First-principles data

HSE06 predicts that ScF3 (Pnma) has a computed least direct gap of 8.38 eV.
HSE06 gives cubic ThBaF6 (Pm-3) a computed least direct gap of 6.55 eV.
HSE06 predicts that rhombohedral RhLiSe2 (R-3m) has a computed least direct gap of 1.80 eV.
In the lab, V2O5 (Pmmn) shows a smallest direct gap of 2.3 eV (powder, diffuse reflectance). HSE06 gives β-V2O5 (P2_1/m) a computed least direct gap of 3.21 eV.